When TaNi7 in P-6m2 is calculated with EAM (force field), the volume per atom is 11.5 Å3/atom. When O1-NiO₂ (+2.25% shear deformation between [11-20] and [1-100]) is calculated with HSE06+D3 (remark: doubtful), the CBM effective mass is 0.85 mₑ. When HfRu₃C in Pm-3m ((110)-plane biaxial strain: +1.6%) is calculated with hybrid DFT (HSE06), the N(E) within ~0.2 eV of EF is 0.185 states/eV per atom. We ran DFT (r2SCAN) on ordered In₀.₂Ga₀.₈N in Cm (at 6 GPa) and found that its lattice parameter a is 10.69 Å, its cell length b is 3.213 Å, its lattice constant c is 7.905 Å, its theoretical density is 6.516 g/cc, its mean nearest-neighbor separation is 1.947 Å and its shortest Ga–neighbor distance in the first coordination shell is 1.912 Å. When LiCdI₃ in C2/m is calculated with rev-vdW-DF2, the CBM effective mass is 0.33 mₑ. We ran r2SCAN+D3(BJ) on Lu₂Se₃ in R-3m and found that its volume per atom is 28.3 Å3/atom. When CO₂ in Pbcn (at 4.5 GPa) is calculated with r2SCAN+rVV10 (remark: doubtful), the direction-averaged hole mass mh (harmonic mean) is 2.058 mₑ. We ran DFT (r2SCAN) on NbPt₅Zn₂ in I4/mmm ((001)-plane biaxial strain: -1%) and found that its N(E) within ~0.2 eV of EF is 0.368 states/eV per atom, its ΔE vs. the undeformed cell is 2.485 meV atom⁻¹ and its mean in-plane normal stress in the tension-positive convention is -2.667 GPa. We ran hybrid DFT (HSE06) on KTlAu2I4 in I222 (-1.2% biaxial strain in the (010) plane) and found that its longest Tl bond length in the first coordination shell is 4.509 Å and its strain along the (010) plane normal is 1.045 %. We ran hybrid DFT (HSE06) on ordered Cs₁.₅Rb₀.₂₅K₀.₂₅CuP in Cm and found that its calculated band gap Eg is 1.48 eV. When Ni₂CoGe in F-43m is calculated with PBEsol+DMFT, the maximum long-time d-shell magnetic moment in the paramagnetic phase is 0.417 Bohr magnetons, the highest instantaneous on-site magnetic moment of the d electrons is 1.439 Bohr magnetons and the quasiparticle mass renormalisation is 1.685. When MgInSnPb in P4mm is calculated with DFT (PBEsol) (remark: without LO-TO splitting), the highest Γ-point phonon frequency is 187 cm^-1. We ran DFT (PBEsol) on TiFe₄Ir in F-43m (uniaxial [001] strain of +2.4%, laterally clamped) and found that its net spin moment is 1.18 Bohr magnetons per atom. We ran SevenNet-l3i5 (machine-learned potential) on La3Cu4Ge4 in I-43m and found that its bulk elastic modulus is 74 GPa. When RbYIn₂I₆ in R3 is calculated with LAK (remark: doubtful: it includes the strain energy of another functional's geometry), the formation enthalpy is -1.40 eV per atom. We ran OFR2 on Mg7Tl in P-6m2 and found that its volume per atom is 22.1 Å3/atom. When Pb5Bi2OSe in P4/mmm is calculated with SG4, the volume per atom is 28.9 Å3/atom. We ran DFT (r2SCAN) on Mg₆CuGa in Amm2 (+0.75% shear deformation between [100] and [010]) and found that its mean nearest-neighbor separation is 2.941 Å, its shortest Ga–neighbor distance in the first coordination shell is 2.955 Å and its longest Ga bond length in the first coordination shell is 3.119 Å. We ran SevenNet-0 (machine-learned potential) on ZrPdCuTl in F-43m (remark: without LO-TO splitting) and found that its highest Γ-point phonon frequency is 136 cm^-1. When Mg₄SnS₂Se₃ in R-3m is calculated with PET-OMat-S (machine-learned potential), the Voigt–Reuss–Hill shear modulus is 35.87 GPa, the modulus of elasticity (Hill average) is 90.14 GPa, the c11 is 106.2 GPa, the c12 is 38.52 GPa, the c13 is 39.37 GPa and the c33 is 108.4 GPa. We ran PET-OMat-S (machine-learned potential) on PtCu₆Pb in P-6m2 (remark: without LO-TO splitting) and found that its highest Γ-point phonon frequency is 209 cm^-1. When GeH₃Cl in Cmc2₁ ((001)-plane biaxial strain: -1%) is calculated with HSE06+D3, the lattice parameter a is 7.160 Å, the cell length b is 5.540 Å, the lattice constant c is 8.449 Å, the theoretical density is 2.202 g/cc, the mean nearest-neighbor separation is 1.651 Å and the shortest H–neighbor distance in the first coordination shell is 1.514 Å. When Sn₂H₂Cl₄ in P2₁/c ((001)-plane biaxial strain: +1%) is calculated with rVV10, the calculated band gap Eg is 2.78 eV. When MnPd₈ in I4/mmm ((110)-plane biaxial strain: -1.5%) is calculated with DFT (r2SCAN), the N(E) within ~0.2 eV of EF is 0.877 states/eV per atom, the spin polarisation near the Fermi level is -27.42 %, the highest spin moment of any atom is 4.244 Bohr magnetons, the ΔE vs. the undeformed cell is 3.829 meV atom⁻¹ and the mean in-plane normal stress in the tension-positive convention is -2.694 GPa. When CsOsF6 in R-3m is calculated with hybrid DFT (HSE06) (remark: doubtful), the CBM effective mass is 6.05 mₑ. We ran DFT (r2SCAN) on Na₂AgAuTe₂ in Ama2 and found that its formation enthalpy is -0.61 eV per atom. We ran hybrid DFT (HSE06) on U3O8 in P-62m (started as P-62m) (remark: doubtful: it includes the strain energy of another functional's geometry) and found that its formation enthalpy is -3.40 eV per atom. In the lab, U3O8 (orthorhombic, Amm2) shows a formation enthalpy of -3574.8 kJ/mol (298 K). We ran PET-OMat-S (machine-learned potential) on Mn₅Ge₂ in C2/c and found that its Debye temperature from elastic wave velocities is 354.9 K. When Ti in Fd-3m is calculated with SevenNet-l3i5 (machine-learned potential), the polycrystalline longitudinal elastic wave velocity vl is 4.604 km/s, the transverse wave speed cT in a polycrystalline solid is 1.819 km/s and the Debye temperature from elastic wave velocities is 235.5 K. In the lab, Ti (P63/mmc) shows a longitudinal speed of sound of 6.07 km/s (polycrystal, 295 K) and a Debye temperature of 420 K (low-temperature value). In the lab, Ti (hcp, P63/mmc) shows a transverse speed of sound of 3.039 km/s (polycrystal, textured rolled and annealed plate). We ran DFT (PBEsol) on CoCuAuNi₂ in P4mm ((001)-plane biaxial strain: -1.6%) and found that its net spin moment is 0.50 Bohr magnetons per atom. We ran DFT (r2SCAN) on ordered Zr₀.₇₅Ti₀.₂₅Se in Fdd2 and found that its N(E) within ~0.4 eV of EF is 0.468 states/eV per atom. We ran DFT (PBEsol) on IrCuZn₆ in Pmm2 (remark: without LO-TO splitting) and found that its highest Γ-point phonon frequency is 238 cm^-1.